wurtzite GaN in P63mc; vdW-DF-cx; average volume per atom: 11.7 Å³ per atom [experiment: volume 11.52 Å³/atom (diffraction)]
AgSO3 in P2_1/m; MACE-MPA-0+D3(BJ) (machine-learned potential); average volume per atom: 13.0 Å³ per atom
intermetallic TbSmFe in P2_1/c; DFT (PBE); average volume per atom: 24.2 Å³ per atom
WMoTe4 (tungsten molybdenum telluride) in P-6m2, P = 2 GPa; rev-vdW-DF2; average volume per atom: 24.5 Å³ per atom
GaAl3PSb2As in Pm; DFT (r2SCAN); average volume per atom: 25.2 Å³ per atom
TaIrAl2 in I-4m2; DFT (PBEsol); average volume per atom: 15.1 Å³ per atom
LaSb2As3 in P-6m2, (10-10) plane strained biaxially by -0.75%; DFT (PBE); average volume per atom: 26.7 Å³ per atom
Mn2BiCl (manganese bismuth chloride) in P3m1, P = 1.5 GPa; DFT (PBE); average volume per atom: 22.8 Å³ per atom
baddeleyite (ZrO2), (100) plane strained biaxially by -0.8%; PET-MAD-S 1.6 (machine-learned potential); average volume per atom: 11.7 Å³ per atom [experiment: unstrained ZrO2 (P21/c): volume 11.72 Å³/atom (diffraction)]
GeSc2Se2Te2 in I-4m2, +1.5% biaxial strain in the (001) plane; MACE-MPA-0 (machine-learned potential); average volume per atom: 27.4 Å³ per atom
GaAlP2 (gallium aluminum phosphide) in Pmn2_1; SevenNet-l3i5 (machine-learned potential); average volume per atom: 20.8 Å³ per atom
Na3NbO8 (sodium niobium oxide) in I-42m; DFT (PBE); average volume per atom: 13.1 Å³ per atom
intermetallic WMo in Cmmm; LAK; average volume per atom: 16.4 Å³ per atom
Cr2MoO9 (chromium molybdenum oxide) in P4/mmm, P = 2.5 GPa; AM05; average volume per atom: 12.2 Å³ per atom
TlCl (thallium chloride) in Fm-3m, ε_[001] = +0.75%, uniaxial; DFT (PBE); average volume per atom: 34.8 Å³ per atom [experiment: unstrained TlCl (Pm-3m): volume 29.68 Å³/atom (diffraction)]
Cd2SeS in P-4m2, (001) plane strained biaxially by -0.75%; DFT (PBE); average volume per atom: 27.5 Å³ per atom
InGaAlN3 (indium gallium aluminum nitride) in P3m1; PET-MAD-S 1.6+D3(BJ) (machine-learned potential); average volume per atom: 12.3 Å³ per atom
HfMo2ReS8 (hafnium molybdenum rhenium sulfide) in P3m1; PBE+D3(BJ); average volume per atom: 18.2 Å³ per atom
CdSiF6 in P4/mmm; DFT-LDA; average volume per atom: 16.5 Å³ per atom
In6AlPAs6 in Cm; DFT (PBEsol); average volume per atom: 27.0 Å³ per atom
α-Sn, (111) plane strained biaxially by -1%; DFT-LDA; average volume per atom: 33.5 Å³ per atom [experiment: unstrained Sn (Fd-3m): volume 34.19 Å³/atom (diffraction)]
Mn5Ge3 (manganese germanide) in P6_3/mcm; PET-OMat-S (machine-learned potential); average volume per atom: 13.7 Å³ per atom
Na4TeO5 in P-1, P = 16 GPa; PET-OMat-S+D3(BJ) (machine-learned potential); average volume per atom: 10.3 Å³ per atom [experiment: Na4TeO5 (P-1) at ambient pressure: volume 11.88 Å³/atom (diffraction)]
Al3GaN4 (aluminum gallium nitride) in Pm-3m; DFT (PBE); average volume per atom: 8.8 Å³ per atom